Simulation summary

## rhombohedral O4 Si1 Ti1 in R-3m, pressurized to 2 GPa
rigid-ion Morse (force field) results
mean atomic volume: 19.6 Å³ per atom

## Ge4WSiO8 in P2/m
PET-MAD-S 1.6 (machine-learned potential) results
remark: without LO-TO splitting
maximum zone-center phonon frequency (no LO-TO splitting): 759 cm⁻¹

## monoclinic Sc3In3AlN7 (scandium indium aluminum nitride) in Cm, +1% isotropic strain within the (001) plane
DFT-PBE results
electron effective mass m*: 0.48 m₀

## MnBi in P63/mmc, -0.75% biaxial strain in the (11-20) plane
AM05 results
mean atomic volume: 21.6 Å³ per atom

## orthorhombic Tm3Mn2Ni11C2 (thulium manganese nickel carbide) in Cmmm
DFT-PBE results
lattice constant a: 4.930 angstrom
cell length b: 8.631 angstrom
c-axis lattice parameter: 10.79 angstrom

## orthorhombic intermetallic Fe2CoPdNi4 in Pmmm
EAM (force field) results
softest optical mode frequency at q = 0 (negative if unstable): 125.4 cm⁻¹

## tetragonal CuAlO2 (copper aluminum oxide) in P4/mmm
PBE+D3(BJ) results
E_f: -1.33 eV per atom

## trigonal WVN2 (tungsten vanadium nitride) in P3m1
WC results
mean atomic volume: 11.2 Å³ per atom

## hexagonal ScTe (scandium telluride) in P63/mmc
DFT (r2SCAN) results
lattice constant a: 4.136 angstrom
c-axis lattice parameter: 13.77 angstrom
crystallographic density Dx: 5.619 g/cm3
average nearest-neighbor distance: 2.923 angstrom
minimum first-shell distance around Sc: 2.902 angstrom
longest center-to-vertex distance in the Sc coordination polyhedron: 2.986 angstrom
observed: a = 4.097, c = 13.602 Å (293 K, diffraction); ScTe (hexagonal, P63/mmc): density = 5.65 g/cm³ (298 K)

## RuO4 in P-43n
rev-vdW-DF2 results
electron effective mass m*: 2.38 m₀

## zinc blende AlAs, +4.5% shear, axes [110] and [001]
GW (G₀W₀@PBE) results
calculated E_gap: 1.81 eV
observed: unstrained AlAs (F-43m): band gap = 2.16 eV (approximate)

## tetragonal intermetallic NaAlGa in P4/nmm
DFT-PBEsol results
calculated E_gap: 0.00 eV

## GaAlAsSb in R3m, -1% biaxial strain in the (0001) plane
PET-MAD-S 1.6+D3(BJ) (machine-learned potential) results
softest optical mode frequency at q = 0 (negative if unstable): 57.94 cm⁻¹

## L10 CuNi in P4/mmm, uniaxially strained by +3% along [100]
DFT-PBE results
calculated E_gap: 0.00 eV

## PbGeO3 in Cm, -1% uniaxial strain along [100]
DFT (LDA) results
mean atomic volume: 14.2 Å³ per atom
observed: unstrained PbGeO3 (R-3): volume = 17.08 Å³/atom (293 K, diffraction)

## orthorhombic LaMnSi2 (lanthanum manganese silicide) in Cmcm, -1% isotropic strain within the (100) plane
DFT-PBEsol results
DOS within ~0.2 eV of EF: 0.452 states/eV per atom
DOS spin polarization near EF: -22.00 %
largest on-site spin moment: 1.819 μB
energy relative to the unstrained structure: 2.340 meV/atom
mean in-plane normal stress in the tension-positive convention: -2.020 GPa
observed: unstrained LaMnSi2 (Cmcm): ordered moment = 2.07 μB (for Mn, 2 K, neutron powder diffraction)

## B2 NiMn in Pm-3m
DFT-PBEsol results
mean atomic volume: 11.8 Å³ per atom
observed: volume = 13.23 Å³/atom (diffraction)

## alpha-Li3N, +0.5% isotropic strain within the (0001) plane
DFT-PBEsol results
softest optical mode frequency at q = 0 (negative if unstable): -88.05 cm⁻¹

## TiNb4C2N3 in R-3m, at 2.5 GPa
DFT-PBE results
mean atomic volume: 10.7 Å³ per atom

## orthorhombic Cu2ZnPbS4 (copper zinc lead sulfide) in Pmn21
PET-OMAD-S (machine-learned potential) results
incompressibility: 68 GPa

## triclinic C1 Hf1 O6 Si1 in P1
SCAN results
orientationally averaged effective hole mass (harmonic average): 2.696 m₀

## hexagonal La2YAlO6 (lanthanum yttrium aluminum oxide) in P-6m2
DFT (r2SCAN) results
crystallographic density Dx: 5.362 g/cm3
average nearest-neighbor distance: 2.111 angstrom
lattice constant a: 3.811 angstrom
c-axis lattice parameter: 12.06 angstrom
Y-site bond length averaged over the 5 nearest neighbours: 2.208 angstrom

## hexagonal intermetallic Cr3Mn3Ir2 in P-6m2
RPBE results
DOS within ~0.2 eV of EF: 1.188 states/eV per atom

## monoclinic InGaAl2Se6 (indium gallium aluminum selenide) in Pm
PBEsol+D3 results
remark: doubtful: it includes the strain energy of another functional's geometry
E_f: -0.63 eV per atom

## Ba2ScSbS6 in Fm-3m
DFT (LDA) results
E_f: -1.44 eV per atom

## hexagonal W2MoN3 (tungsten molybdenum nitride) in P-6m2, +1% isotropic strain within the (0001) plane
DFT-PBE results
DOS within ~0.2 eV of EF: 0.541 states/eV per atom
energy relative to the unstrained structure: 4.268 meV/atom
mean in-plane normal stress in the tension-positive convention: 6.144 GPa

## trigonal Cd1 Hg1 S1 Te1 in P3m1, +1.6% isotropic strain within the (0001) plane
Stillinger-Weber (force field) results
remark: without LO-TO splitting
maximum zone-center phonon frequency (no LO-TO splitting): 319 cm⁻¹

## In4PAsSb2 in R3m, -1.5% biaxial strain in the (0001) plane
DFT-PBE results
lattice constant a: 4.426 angstrom
c-axis lattice parameter: 44.54 angstrom
crystallographic density Dx: 5.331 g/cm3
average nearest-neighbor distance: 2.681 angstrom
minimum first-shell distance around P: 2.580 angstrom
longest center-to-vertex distance in the P coordination polyhedron: 2.667 angstrom

## orthorhombic TiSi (titanium silicide) in Cmmm
DFT-PBEsol results
remark: without LO-TO splitting
maximum zone-center phonon frequency (no LO-TO splitting): 369 cm⁻¹

## MoHfS4 in P-6m2
r²SCAN+D3(BJ) results
calculated E_gap: 0.00 eV

## TaMoC2 in P-6m2
PET-OMat-S (machine-learned potential) results
softest optical mode frequency at q = 0 (negative if unstable): 172.9 cm⁻¹

## orthorhombic intermetallic Pd2Pt3Ni3 in Pmmm
EAM (force field) results
remark: without LO-TO splitting
maximum zone-center phonon frequency (no LO-TO splitting): 243 cm⁻¹